First-principles data

Experimentally, CuSeO4 (Pnma) has an ordered moment of 0.9 μB (for Cu, give or take 0.1, at 7.2 K, by neutron diffraction, on a powder).
Task: estimate the PBEsol result for CuSeO4 in Cmcm.
Answer: maximum local spin moment 0.634 Bohr magnetons

Task: estimate the PBE result for the (112̄0) surface of NaCrSe₂ in R3̄m, no. 166 (film 7.3 angstroms in thickness).
Answer: maximum local spin moment 3.453 Bohr magnetons

Q: What does PBEsol give for the (010) surface of La2FeO2S2 in C2/m (3.9 Å film)?
A: The maximum local spin moment is 3.173 Bohr magnetons.

Task: estimate the PBEsol result for NiP2O6 in P-31m (remark: not the ground state).
Answer: maximum local spin moment 1.633 Bohr magnetons

Task: estimate the PBEsol result for the neutral V(Rb) defect in Rb₂PbCl₆ in Fm3̄m, no. 225 (cell size N_atoms = 36).
Answer: maximum local spin moment 0.033 Bohr magnetons

Experiment gives H2FeO2 (P-3m1) an ordered moment of 3.5 μB (for Fe, 10 K, neutron powder diffraction).
Task: estimate the rev-vdW-DF2 result for H2FeO2 in P-3m1.
Answer: maximum local spin moment 3.601 Bohr magnetons

Experiment gives GeCrTe3 (R-3) an ordered moment of 3 μB (layered van der Waals crystal, ferromagnetic, single crystal, for Cr, 10 K, magnetization).
Task: estimate the LDA result for GeCrTe₃ in R3̄, no. 148.
Answer: maximum local spin moment 3.409 Bohr magnetons

Task: estimate the PBEsol result for ZrVF6 in I4/mmm.
Answer: maximum local spin moment 2.071 Bohr magnetons

Q: What does PBEsol give for Co₄Pd₃ in C2/m, no. 12?
A: The maximum local spin moment is 1.851 Bohr magnetons.

Task: estimate the LDA result for a sheet of MnPS3 in C2/m (2 layers) (remark: not the ground state).
Answer: maximum local spin moment 4.101 Bohr magnetons

Q: What does HSE06 give for Cu substituting for Mg in MgMnMo2N4 in P-3m1 (1 in 4)?
A: The maximum local spin moment is 3.738 Bohr magnetons.

Task: estimate the PBE+D2 result for a sheet of NiGa2S4 in P-3m1 (1 layer) (remark: not the ground state).
Answer: maximum local spin moment 0.243 Bohr magnetons

Q: What does r2SCAN give for the (11-20) surface of KCrS2 in R-3m (7.2 Å film)?
A: The maximum local spin moment is 3.164 Bohr magnetons.

Task: estimate the PBE result for a sheet of NiTiCl6 in R3 (1 layer).
Answer: maximum local spin moment 1.450 Bohr magnetons

Task: estimate the PBEsol result for the (1 1 0) surface of CsCl-type GdCd (film 21.0 angstroms in thickness).
Answer: maximum local spin moment 7.177 Bohr magnetons

Q: What does PBEsol give for Fe₄AlGeO₈ in F4̄3m, no. 216?
A: The maximum local spin moment is 3.693 Bohr magnetons and the excess enthalpy over a mechanical mixture of Fd3̄m Fe₂AlO₄ and Fd3̄m Fe₂GeO₄ is -9.492 meV/atom.